First-principles data

At the Boltzmann equation in r2SCAN level, YAM (YAM) (temperature: 300) shows a mean width of the phonons, as a share of their frequency, in r2SCAN at 300 K of 3.1 % and a share of the lattice thermal conductivity that is tunnelling between modes in r2SCAN at 300 K of 32 %.
According to r2SCAN+rVV10, rhombohedral molybdenum ditelluride [R3̄m] has a volume of 26.0 Å³ per atom. Measurements on MoTe2 (P63/mmc) find a volume of 24.96 Å³/atom (diffraction).
At the r2SCAN+rVV10 level, monoclinic GeSbSe [C2/m] shows a lattice thermal conductivity in its best direction at 300 K by the Boltzmann equation in r2SCAN of 5.80 W/(m K).
According to Boltzmann equation in r2SCAN, 3R-copper indium oxide has a share of the lattice thermal conductivity that is tunnelling between modes at 300 K by the Boltzmann equation in r2SCAN of 0.37 %, a ratio of the best direction's lattice thermal conductivity to the worst's at 300 K by the Boltzmann equation in r2SCAN of 1.40, a lattice thermal conductivity in its worst direction at 300 K by the Boltzmann equation in r2SCAN of 26.49 W/(m K), a mean width of the phonons, as a share of their frequency, at 300 K by the Boltzmann equation in r2SCAN of 1.11 % and a mean lattice thermal conductivity at 300 K by the Boltzmann equation in r2SCAN of 30.03 W/(m K).
At the r2SCAN+rVV10 level, orthorhombic zinc telluride [Cmcm] shows a formation energy of -0.26 eV per atom. As measured, ZnTe (F-43m) has a formation enthalpy of -119.3 kJ/mol (298 K).
At the r2SCAN+U level, rhombohedral Ni₅O₈ [R3̄m] (temperature: 300) shows a share of the heat-carrying phonons' scattering that is by four-phonon collisions at 300 K by the Boltzmann equation in r2SCAN+U of 2.9 %, a free path beyond which half of the heat is carried at 300 K by the Boltzmann equation in r2SCAN+U of 79.1 nm and a rise in the lattice thermal conductivity in r2SCAN+U at 300 K with one isotope of each element of 3.7 %.
At the r2SCAN meta-GGA level, gamma-molybdenum monocarbide (202̄1) [P6̄m2] shows a surface energy of 3.42 J/m².
At the r2SCAN+rVV10 level, Ba3N2 [R-3c] shows a shear modulus of 10 GPa and a Young's modulus of 29 GPa.
According to r2SCAN meta-GGA, hexagonal Re₄Co₃Ru [P6̄m2] has a largest atomic moment of 1.46 μB, a magnetisation of 0.00 T, a size of the spin polarisation at Fermi level of 0.00 % and a lead of parallel spins over the best other order of -12 meV per magnetic atom.
At the r2SCAN meta-GGA level, tetragonal Pt₄Cu₃Ge [I4/mmm] shows a volume of 13.7 Å³ per atom.
At the r2SCAN meta-GGA level, orthorhombic Cu₄ZnAl [Amm2] shows a formation energy of -0.15 eV per atom.
According to r2SCAN meta-GGA, rhombohedral Sc₃TaC₃O [R3m] has a density of 6.45 g/cm³, an energy above competing phases of 44 meV/atom, a cohesive energy of 7.14 eV/atom and a states at Fermi level of 0.14 per eV per atom.
According to r2SCAN meta-GGA, Sr2AlSbO6 [Fm-3m] has a shear modulus of 118 GPa and a Young's modulus of 290 GPa.
According to r2SCAN meta-GGA, trigonal Hf₃TaBe₄Ge₄ [P3̄m1] has a bulk modulus of 152 GPa.
According to r2SCAN+rVV10, trigonal ZnIn₆SiAs₂Se₉ [P3m1] has a formation energy of -0.57 eV per atom.
According to r2SCAN meta-GGA, rhombohedral Sr₅In₂Se₆ [R3̄m] (carriers: holes, per-atom: 0.05) has a superconducting temperature with 0.05 holes per atom in r2SCAN of 1.2 K, a superconducting temperature by anisotropic theory with 0.05 holes per atom in r2SCAN of 1.2 K, an electron-phonon coupling λ with 0.05 holes per atom in r2SCAN of 0.51 and a logarithmic mean energy of the phonons that couple with 0.05 holes per atom in r2SCAN of 8.2 meV.